DFT results

1. ScHfCo$_{2}$ [Pm$\bar{3}$m]: PET-OMat-S (machine-learned potential) atomic volume 15.6 Å3/atom
2. In4PAs3 [R3m], +1.2% uniaxial strain along [11-20]: r2SCAN atomic volume 27.9 Å3/atom
3. TiC$_{2}$ [P6/mmm]: PBEsol atomic volume 7.7 Å3/atom
4. Gd2RhAs3 [Pnma]: PBE+U atomic volume 22.5 Å3/atom
5. CrTi$_{2}$VC$_{4}$ [C2/m], -1.6% (100) biaxial strain: r2SCAN atomic volume 9.1 Å3/atom
6. tetragonal PbTiO$_{3}$, -1.2% (001) biaxial strain: TPSS atomic volume 12.5 Å3/atom [experiment: unstrained PbTiO3 (P4mm): volume = 12.67 Å³/atom (158 K, diffraction)]
7. Ge3Si [R-3m], +1.5% biaxial strain in the (0001) plane: GFN1-xTB (tight binding) atomic volume 24.2 Å3/atom
8. BaSr$_{2}$Sn$_{3}$O$_{9}$ [P4/mmm]: r2SCAN atomic volume 13.7 Å3/atom
9. BaAl2SnO6 [I-42m]: PBEsol atomic volume 11.0 Å3/atom
10. HfZrN$_{2}$ [C2/m], [001] axis strained uniaxially by +1.5%: PET-MAD-S 1.6 (machine-learned potential) atomic volume 11.9 Å3/atom
11. wurtzite ZnO [P63mc]: PBE+D3(BJ) atomic volume 12.2 Å3/atom [experiment: volume = 11.90 Å³/atom (293 K, diffraction)]
12. Pb$_{6}$SSe$_{3}$Te$_{2}$ [Pm]: PBEsol atomic volume 29.5 Å3/atom
13. AgNiCrO$_{4}$ [P2$_{1}$/m]: PBE+U atomic volume 12.0 Å3/atom
14. W$_{3}$MoO$_{12}$ [R$\bar{3}$], +2% (11$\bar{2}$0) biaxial strain: PBE atomic volume 14.4 Å3/atom
15. Cd$_{2}$HgTe$_{3}$ [C222], +3% (001) biaxial strain: PET-OMAD-S (machine-learned potential) atomic volume 34.9 Å3/atom
16. HfZr$_{3}$N$_{4}$ [C2/m], [100] axis strained uniaxially by +2.4%: PET-OMat-S (machine-learned potential) atomic volume 12.1 Å3/atom
17. NbWSi$_{4}$ [Amm2], +0.75% (010) biaxial strain: PBE atomic volume 14.6 Å3/atom
18. SnGeS$_{3}$Se [P1]: PBEsol atomic volume 26.3 Å3/atom
19. BeCd$_{2}$ZnSe$_{4}$ [Pm]: PBE atomic volume 24.8 Å3/atom
20. hexagonal close-packed Lu, [0001] axis strained uniaxially by -1.5%: PBE atomic volume 28.8 Å3/atom [experiment: unstrained Lu (P63/mmc): volume = 29.69 Å³/atom (diffraction)]
21. Sn$_{3}$PO$_{4}$F$_{3}$ [R3]: vdW-DF-cx atomic volume 15.9 Å3/atom [experiment: volume = 17.34 Å³/atom (diffraction)]
22. RuCo [P3m1]: MACE-MPA-0 (machine-learned potential) atomic volume 12.6 Å3/atom
23. beta′-TaRu, +2% (110) biaxial strain: PET-OMAD-S (machine-learned potential) atomic volume 15.7 Å3/atom [experiment: unstrained TaRu (P4/mmm): volume = 15.96 Å³/atom (diffraction)]
24. Li$_{2}$TaNbO$_{6}$ [R3], -2.4% (0001) biaxial strain: PET-OMAD-S (machine-learned potential) atomic volume 10.2 Å3/atom